Crystal & Space group & Case & Method & Result & experiment \\
\hline
BaPb & Cmcm & - & GGA-PBEsol & a-axis lattice constant 5.297 Å; lattice constant b 12.68 Å; c lattice constant 4.799 Å; theoretical density 7.101 g cm⁻³; mean NN distance 3.375 Å & a = 5.29, b = 12.6, c = 4.78 Å (on the paper's own axes) \\
Ba2ZrNbO6 & P4/mmm & -1.5% uniaxial strain along [001] & GGA-PBE & a-axis lattice constant 4.185 Å; c lattice constant 8.233 Å; theoretical density 6.388 g cm⁻³; mean NN distance 2.234 Å; d_min(O–first shell) 2.011 Å; distance from O to its farthest first-shell neighbor 2.106 Å & - \\
Ni7Ga2Ge2 & P-6m2 & - & GGA-PBE & a-axis lattice constant 3.988 Å; c lattice constant 9.961 Å & - \\
Co2PdPtCu4 & P4mm & +1.5% biaxial strain in the (001) plane & GGA-PBE & a-axis lattice constant 2.723 Å; c lattice constant 13.81 Å; theoretical density 10.92 g cm⁻³; mean NN distance 2.549 Å; d_min(Pt–first shell) 2.603 Å; distance from Pt to its farthest first-shell neighbor 2.723 Å & - \\
SrPbZr2O6 & I-42m & -3% biaxial strain in the (001) plane & GGA-PBEsol & a-axis lattice constant 5.580 Å; c lattice constant 8.515 Å; theoretical density 7.179 g cm⁻³; mean NN distance 2.167 Å; d_min(Sr–first shell) 2.523 Å; distance from Sr to its farthest first-shell neighbor 2.790 Å & - \\
TaTiRe2 & P2/m & -1% biaxial strain in the (001) plane & GGA-PBE & a-axis lattice constant 2.755 Å; lattice constant b 4.335 Å; c lattice constant 5.300 Å; theoretical density 15.95 g cm⁻³; mean NN distance 2.674 Å; d_min(Ti–first shell) 2.666 Å & - \\
Mn3WO6 & R3 & - & GGA-PBEsol & a-axis lattice constant 5.204 Å; c lattice constant 14.01 Å; theoretical density 6.741 g cm⁻³; mean NN distance 1.974 Å & a = 5.323, c = 14.059 Å (Ni3TeO6-type, 290 K, hexagonal setting, combined synchrotron X-ray and neutron powder Rietveld refinement) \\
ordered SnS1.5Se0.5 & Cm & - & PBE+D3(BJ) & a-axis lattice constant 24.40 Å; lattice constant b 3.711 Å; c lattice constant 6.421 Å; theoretical density 4.886 g cm⁻³; mean NN distance 2.610 Å & - \\
LaY2LuO6 & Cm & +1.5% biaxial strain in the (100) plane & GGA-PBE & a-axis lattice constant 13.36 Å; lattice constant b 3.598 Å; c lattice constant 6.862 Å; theoretical density 6.645 g cm⁻³; mean NN distance 2.252 Å; d_min(O–first shell) 2.186 Å & - \\
CsCl-type CsBr & Pm-3m & at 1.5 GPa & r²SCAN & a-axis lattice constant 4.214 Å; theoretical density 4.724 g cm⁻³; mean NN distance 3.649 Å; d_min(Br–first shell) 3.649 Å; distance from Br to its farthest first-shell neighbor 3.649 Å; change in cell volume -7.551 % & CsBr (CsCl type, Pm-3m) at ambient pressure: a = 4.29 Å; CsBr (cubic, Pm-3m) at ambient pressure: density = 4400 kg/m³ (298 K) \\
Y5Ni19B6 & P6/mmm & - & GGA-PBE & a-axis lattice constant 4.971 Å; c lattice constant 17.01 Å & - \\
Ru5Rh & C2/m & - & r²SCAN & a-axis lattice constant 13.93 Å; lattice constant b 2.680 Å; c lattice constant 4.645 Å; theoretical density 12.35 g cm⁻³; mean NN distance 2.651 Å; ∠(a, c) of the conventional cell 109.5 ° & - \\
Si2C3 & R3m & - & r2SCAN+rVV10 & a-axis lattice constant 2.776 Å; c lattice constant 44.62 Å; theoretical density 3.085 g cm⁻³; mean NN distance 1.733 Å & - \\
Y2In2AlN5 & R-3m & - & GGA-PBEsol & a-axis lattice constant 3.302 Å; c lattice constant 39.40 Å; theoretical density 6.755 g cm⁻³; mean NN distance 2.296 Å; d_min(N–first shell) 2.205 Å; distance from N to its farthest first-shell neighbor 2.368 Å & - \\
TiNbO4 & I-4m2 & - & GGA-PBE & a-axis lattice constant 3.925 Å; c lattice constant 9.790 Å; theoretical density 4.509 g cm⁻³; mean NN distance 2.006 Å; d_min(O–first shell) 2.004 Å; distance from O to its farthest first-shell neighbor 2.041 Å & - \\
AlTiTaO6 & P42nm & - & GGA-PBE & a-axis lattice constant 4.623 Å; c lattice constant 8.927 Å; theoretical density 6.124 g cm⁻³; mean NN distance 1.941 Å & - \\
NiCu & Cmmm & at 6 GPa & GGA-PBE & a-axis lattice constant 2.594 Å; lattice constant b 4.111 Å; c lattice constant 4.127 Å; theoretical density 9.225 g cm⁻³; mean NN distance 2.431 Å; d_min(Ni–first shell) 2.431 Å & - \\
La2ZnTi3O10 & I-4m2 & at 12 GPa & GGA-PBE & a-axis lattice constant 3.806 Å; c lattice constant 25.66 Å; theoretical density 5.777 g cm⁻³; mean NN distance 1.955 Å; d_min(La–first shell) 2.470 Å; distance from La to its farthest first-shell neighbor 2.852 Å & - \\
Ta3Nb3C2N4 & Pm & -1.5% biaxial strain in the (010) plane & GGA-PBE & a-axis lattice constant 5.145 Å; lattice constant b 5.908 Å; c lattice constant 5.220 Å; theoretical density 10.84 g cm⁻³; mean NN distance 2.083 Å; d_min(Ta–first shell) 2.025 Å & - \\
Sb2Se2Te & R-3m & +1% biaxial strain in the (0001) plane & PBE+D3(BJ) & a-axis lattice constant 4.150 Å; c lattice constant 28.26 Å; theoretical density 6.252 g cm⁻³; mean NN distance 2.890 Å; d_min(Sb–first shell) 2.827 Å; distance from Sb to its farthest first-shell neighbor 3.141 Å & unstrained Sb2Se2Te (hexagonal, R-3m): a = 4.12, c = 29.5 Å (single crystal, approximate, end of single-phase solid solution range) \\
ordered Ta1.5Nb1.5Sn & Pmm2 & -1% uniaxial strain along [100] & GGA-PBEsol & a-axis lattice constant 5.149 Å; lattice constant b 5.329 Å; c lattice constant 5.278 Å; theoretical density 12.14 g cm⁻³; mean NN distance 2.656 Å; d_min(Nb–first shell) 2.536 Å & - \\
AuIn & R-3m & - & GGA-PBEsol & a-axis lattice constant 3.603 Å; c lattice constant 11.48 Å; theoretical density 12.03 g cm⁻³; mean NN distance 2.827 Å & - \\
Sn2Si4C3Ge3 & P3m1 & +3.6% biaxial strain in the (0001) plane & rev-vdW-DF2 & a-axis lattice constant 3.509 Å; c lattice constant 20.91 Å; theoretical density 4.497 g cm⁻³; mean NN distance 2.191 Å; distance from Ge to its farthest first-shell neighbor 2.461 Å; (0001) out-of-plane strain -1.050 % & - \\
GaAl3PAs3 & R3m & - & GGA-PBE & a-axis lattice constant 4.015 Å; c lattice constant 39.33 Å; theoretical density 3.686 g cm⁻³; mean NN distance 2.444 Å; d_min(Al–first shell) 2.389 Å; distance from Al to its farthest first-shell neighbor 2.482 Å & - \\
Ta2O5 & Pmm2 & - & GGA-PBEsol & a-axis lattice constant 3.837 Å; lattice constant b 7.308 Å; c lattice constant 6.193 Å; theoretical density 8.452 g cm⁻³; mean NN distance 1.935 Å & Ta2O5 (phase not stated): density = 8.2 g/cm³ (given as specific gravity) \\
HfTa2TiSi4 & Pmmm & at 20 GPa & GGA-PBEsol & a-axis lattice constant 3.503 Å; lattice constant b 4.322 Å; c lattice constant 7.391 Å; theoretical density 10.40 g cm⁻³; mean NN distance 2.527 Å; d_min(Ta–first shell) 2.527 Å & - \\
CdB2CGe & Ima2 & at 9 GPa & GGA-PBEsol & a-axis lattice constant 7.128 Å; lattice constant b 6.424 Å; c lattice constant 5.359 Å; theoretical density 5.919 g cm⁻³; mean NN distance 1.800 Å & - \\
CaMn4Pd & Cmc21 & - & GGA-PBE & a-axis lattice constant 4.088 Å; lattice constant b 15.53 Å; c lattice constant 6.690 Å & - \\
Zr2Ni & I4/mcm & - & GGA-PBEsol & a-axis lattice constant 6.423 Å; c lattice constant 5.147 Å; theoretical density 7.543 g cm⁻³; mean NN distance 2.676 Å; d_min(Ni–first shell) 2.574 Å; distance from Ni to its farthest first-shell neighbor 2.727 Å & a = 6.49, c = 5.27 Å (CuAl2 type), density = 7.234 g/cm³ (single crystal, 293 K) \\
ZrNiSi4 & Amm2 & at 4 GPa & GGA-PBE & a-axis lattice constant 3.835 Å; lattice constant b 3.515 Å; c lattice constant 12.67 Å; theoretical density 5.101 g cm⁻³; mean NN distance 2.509 Å; mean distance d_avg of the 10 nearest atoms from the Zr site 2.780 Å & - \\
KGdGeS4 & P21 & - & PBE+U & a-axis lattice constant 6.600 Å; lattice constant b 6.758 Å; c lattice constant 8.778 Å; ∠(a, c) of the conventional cell 107.2 ° & - \\
chalcopyrite AgGaS2 & I-42d & - & r²SCAN & a-axis lattice constant 5.749 Å; c lattice constant 10.40 Å; theoretical density 4.670 g cm⁻³; mean NN distance 2.353 Å & a = 5.755 Å, density = 4.72 g/cm³ (chalcopyrite, X-ray) \\